DFT results

Measurements on AlAgTe2 (I-42d) find a band gap of 2.3 eV.
Q: What does B3LYP give for chalcopyrite AlAgTe$_{2}$?
A: The calculated least direct gap is 2.21 eV.

In the lab, CsF (Fm-3m) shows an electronic permittivity of 2.16.
Task: estimate the r²SCAN0 result for NaCl-type CsF.
Answer: electronic permittivity 2.20

In experiments on AuY (Pm-3m), a = 3.559 Å (diffraction).
Q: What does SCAN give for CsCl-type AuY?
A: The lattice constant a is 3.560 Å.

When TaTl3S4 (I-43m) is measured, a = 7.67 Å (diffraction).
Task: estimate the revPBE result for cubic TaTl$_{3}$S$_{4}$ [#217].
Answer: lattice constant a 8.018 Å

In experiments on HfSi (Pnma), the volume is 16.97 Å³/atom (diffraction).
Q: What does r2SCAN give for FeB-type HfSi [Pnma]?
A: The volume is 16.9 Å³ per atom.

Q: What does PBE+D3 give for crednerite MnCuO$_{2}$?
A: The isotropic shear modulus is 40.0 GPa, the isotropic Young's modulus is 108 GPa, the isotropic Poisson's ratio is 0.346, the elastic constant C11 is 112 GPa, the elastic constant C12 is 55.4 GPa and the elastic constant C13 is 83.5 GPa.

Q: What does PBE+D3 give for CaCu5-type LaNi5 [P6/mmm]?
A: The spin moment of Ni is 0.35 μB.

Task: estimate the LDA result for kagome-staircase V$_{2}$Ni$_{3}$O$_{8}$ (remark: in its own antiferromagnetic order).
Answer: net magnetic moment 0.00 μB per atom

When K4Si23 (Pm-3n) is measured, the Debye temperature is 577 K (type-I clathrate).
Task: estimate the LAK result for K$_{4}$Si$_{23}$ clathrate.
Answer: longitudinal speed of sound 8.21 km/s, transverse speed of sound 5.04 km/s and Debye temperature 607 K

When TaGa3Sr3Si2O14 (P321) is measured, the volume is 13.15 Å³/atom (diffraction).
Task: estimate the r2SCAN result for langasite-type TaGa$_{3}$Sr$_{3}$Si$_{2}$O$_{14}$.
Answer: volume 13.2 Å³ per atom

Q: What does DD-RSH-CAM with spin-orbit coupling give for orthorhombic BaNaP$_{3}$O$_{9}$ [#19] (geometry optimized with r2SCAN)?
A: The calculated least direct gap is 10.43 eV.

Measurements on BiPS4 (Ibca) find a volume of 24.13 Å³/atom (diffraction).
Task: estimate the LDA result for orthorhombic BiPS$_{4}$ [#73].
Answer: volume 22.3 Å³ per atom

In the lab, V4GaSe8 (F-43m) shows a = 10.141 Å (cubic lacunar spinel, powder, 300 K, x-ray diffraction).
Task: estimate the OFR2 result for lacunar spinel V$_{4}$GaSe$_{8}$ [#216].
Answer: lattice constant a 10.100 Å

In experiments on Li2Te (Fm-3m), the formation enthalpy is -355.64 kJ/mol, or -1.2287 eV/atom (298.15 K).
Task: estimate the RPBE result for antifluorite Li2Te [Fm-3m].
Answer: formation energy -1.03 eV per atom

Q: What does rVV10 give for galenobismutite (Bi$_{2}$PbS$_{4}$)?
A: The formation energy is -0.48 eV per atom.

Task: estimate the PBE+D3 result for D022 Ni$_{3}$V.
Answer: spin moment of V 0.00 μB and spin moment of Ni 0.00 μB

Q: What does r²SCAN+D4 give for cementite-type Pd$_{3}$Si?
A: The volume is 14.4 Å³ per atom.

Experiment gives ZnTe (F-43m) a volume of 28.08 Å³/atom (diffraction).
Task: estimate the revPBE+D3 result for ZnTe.
Answer: volume 27.7 Å³ per atom

Task: estimate the revTPSS result for chalcopyrite AlCuTe$_{2}$.
Answer: volume 27.2 Å³ per atom

Experimentally, MgB2 (P6/mmm) has a volume of 9.68 Å³/atom (diffraction).
Q: What does rVV10 give for AlB2-type MgB$_{2}$ [#191]?
A: The volume is 9.6 Å³ per atom.

In the lab, MnAs (P63/mmc) shows a = 3.72, c = 5.7 Å (NiAs type).
Q: What does vdW-DF-cx give for α-MnAs [P63/mmc]?
A: The lattice constant a is 3.600 Å and the lattice constant c is 5.326 Å.

Measurements on MnSiO3 (P21/c) find a volume of 11.39 Å³/atom (diffraction).
Q: What does r²SCAN+U, at 300 K with vibrations give for monoclinic MnSiO$_{3}$ [#14]?
A: The volume is 11.7 Å³ per atom.

In the lab, YFeO3 (Pnma) shows a size of the birefringence of 0.034 (single crystal, n_a - n_b, light along c, wavelengths 1100-1800 nm; later compensator data somewhat smaller, polarization rotation spectrum).
Q: What does revPBE give for orthorhombic YFeO3 [Pnma] (remark: of the electrons alone, at long wavelengths)?
A: The refractive index is 3.20 and the birefringence is 0.166.

Task: estimate the optB88-vdW result for scacchite (MnCl2) [R-3m].
Answer: spin moment of Mn 4.34 μB